Computed values

| Formula | Symmetry | Method | Bulk modulus B [GPa] | experiment |
|---|---|---|---|---|
| LaNiAl | P4/nmm | GGA-PBEsol | 77 | - |
| B12AsP | R3m | GGA-PBEsol | 197 | - |
| ordered Na0.5Li1.5Se | P-4m2 | MACE-MPA-0 (machine-learned potential) | 31 | - |
| CsScCdF6 | P312 | PET-MAD-S 1.6 (machine-learned potential) | 31 | - |
| LiScAuIn | F-43m | GGA-PBEsol | 93 | - |
| Al5P2As2Sb | I-4m2 | PET-OMat-S (machine-learned potential) | 68 | - |
| V2CPb | P63/mmc | HISS | 143 | - |
| La2Ta3NbIr4 | C222 | MACE-MPA-0 (machine-learned potential) | 139 | - |
| CoNiCuAl3 | Amm2 | MACE-MPA-0 (machine-learned potential) | 137 | - |
| TiVTa2C4 | P2/m | GGA-PBEsol | 313 | - |
| RbK3I4Br2Cl2 | P1 | PET-MAD-S 1.6 (machine-learned potential) | 12 | - |
| TlSiS3 | P-31m | rVV10 | 32 | - |
| Ti2TaAl9 | Fmmm | PET-OMat-S (machine-learned potential) | 113 | - |
| NaN3 | I4/mcm | GGA-PBEsol | 32 | NaN3 (C2/m): bulk modulus 17.56 GPa (equation of state) |
| LaMn2AlGaC | P4mm | SevenNet-0 (machine-learned potential) | 125 | - |
| Fr2AgScBr2Cl4 | I4/mmm | PET-MAD-S 1.6 (machine-learned potential) | 26 | - |